Ir3NbMg2Sb3 (Imm2)
functional: DFT-r2SCAN
energy of formation: -0.56 eV/atom

Sn2Au2Cs (I4/mmm)
functional: DFT-r2SCAN
net moment: 0.00 μB/atom

Au/Si(2 ML)/GaAs(110)
functional: DFT-PBEsol
log10 of the density of mid-gap states: 13.86 per eV and cm²
work of separation: 2.49 J/m²

Rh2CaGe2 (I4/mmm), (105) face
functional: DFT-r2SCAN
surface energy: 1.23 J/m2

Al4Pr3Si6 (P-3m1), (10-12) face
functional: DFT-r2SCAN
surface energy: 0.84 J/m2

WCs3O4F (I4/mcm)
functional: DFT-r2SCAN
volume: 23.4 Å³/atom

ZnIr2B2 (I4/mmm)
functional: DFT-PBE
volume: 11.3 Å³/atom
experimental value: volume 11.08 Å³/atom (diffraction)

SV⁰ in 3C-SiC (1.1% ¹³C, 0.56% ²⁹Si) with Ge at a back site
functional: PBE (216 sites) and PyCCE
nuclear memories per centre: 0.192
Ramsey time T2*: 3.70 µs
Hahn-echo time T2: 2.81 ms

NaCl-type yttrium(III) phosphide
functional: r2SCAN+rVV10
calculated band gap: 0.00 eV
experimental value: band gap 1.0 eV

Ca2BF7 (C2/m)
functional: DFT-HSE06
calculated least direct gap: 9.27 eV

Ba2CuO2I (Pmmn), gap: HSE06, wavelength: 589, thickness: 500
functional: an independent-particle absorption spectrum (r2SCAN+rVV10, shifted to HSE06's gap)
Abbe number: 22.4

Cu2Si2S5 (C2), phosphorus dopant on a sulfur site
functional: r2SCAN+rVV10, against HSE06's band edges
dopant's acceptor level above the valence-band top: 1.00 eV
defect's deepest level, from the nearer band edge: 1.00 eV

OsMg2Si3 (P6_3/mmc)
functional: DFT-r2SCAN
volume: 14.7 Å³/atom

CI2(CN)2 model
functional: the DFT code (rVV10)
lattice energy: 112 kJ/mol
molar volume: 95.6 cm³/mol

Cu3PS4 (I-42m)
functional: DFT-HSE06
calculated least direct gap: 2.29 eV

IrLa (Pm-3m), (210) face
functional: DFT-PBE
surface energy: 0.83 J/m2

Ca2P2S6 (P21/c)
functional: PBEsol, at the ground state's structure
estimated depth of Ce³⁺'s 5d level below the conduction band: 1.00 eV

TlAsTeO6 (P312)
functional: DFT-r2SCAN
energy of formation: -1.14 eV/atom

Sn3AlNb5 (Imm2)
functional: DFT-r2SCAN
energy of formation: -0.13 eV/atom

indium antimonate (P-42_1m), (110) face
functional: DD-RSH-CAM, with the vacuum from r2SCAN+rVV10
ionisation energy by DD-RSH-CAM: 10.00 eV
electron affinity by DD-RSH-CAM: 6.07 eV

AgPd2LuSr (Pmmn)
functional: DFT-r2SCAN
volume: 22.4 Å³/atom

dimerized H3C–Si(NH)–Si–H surface strained by +1.5%
functional: DFT-PBE
strain and crowding energy: 1.18 eV per dimer

PdSr (Pm-3m)
functional: r2SCAN+rVV10
net moment: 0.00 μB/atom

Rh2Th3B2C3 (I4/mmm)
functional: DFT-r2SCAN
density: 10.42 g/cm³
energy above competing phases: 22 meV/atom
cohesive energy: 7.07 eV/atom
states at Fermi level: 0.23 per eV per atom